Simulation summary

According to r2SCAN, Nb9Ga4C8 in R-3m has a rigidity modulus of 123 GPa and an elastic modulus of 308 GPa.
According to r²SCAN+rVV10, triclinic ordered MgIn₀.₂Al₁.₈Te₄ in P1 has a rigidity modulus of 17 GPa and an elastic modulus of 44 GPa.
According to r2SCAN, SrIr2SiAs in P4/mmm has a rigidity modulus of 52 GPa and an elastic modulus of 132 GPa.
According to r²SCAN+rVV10, hexagonal SnS in P6₃mc has a rigidity modulus of 11 GPa and an elastic modulus of 29 GPa. Experiment gives SnS (Pnma) a shear modulus of 23.11 GPa (polycrystal, 97% dense, ultrasonic speeds) and a Young's modulus of 39.6 GPa (ultrasonic pulse echo).
At the r²SCAN+U level, AuWSbO6 in C2 shows a rigidity modulus of 20 GPa and an elastic modulus of 55 GPa.
According to r2SCAN, Ti4NiCd4 in I4/mmm has a rigidity modulus of 40 GPa and an elastic modulus of 106 GPa.
According to r2SCAN, SiTe2 in I-42d has a rigidity modulus of 2 GPa and an elastic modulus of 5 GPa.
According to r2SCAN, cubic MgF₂ in Pa3̄ has a rigidity modulus of 63 GPa and an elastic modulus of 160 GPa. Measurements on MgF2 (P42/mnm) find a shear modulus of 53.9 GPa and a Young's modulus of 142 GPa (polycrystal, 293 K, hot pressed).
According to r2SCAN, hexagonal Pt₄Cu₃ in P6₃/mmc has a rigidity modulus of 78.1 GPa and an elastic modulus of 210 GPa.
At the r²SCAN+rVV10 level, KCoGa4 in Pmma shows a rigidity modulus of 27 GPa and an elastic modulus of 66 GPa.
According to LDA, monoclinic TaNb₃Ir₅Ga in P2/m has a rigidity modulus of 104 GPa and an elastic modulus of 277 GPa.
At the r2SCAN level, rhombohedral Tc₃C₂ in R3̄m shows a rigidity modulus of 243 GPa and an elastic modulus of 596 GPa.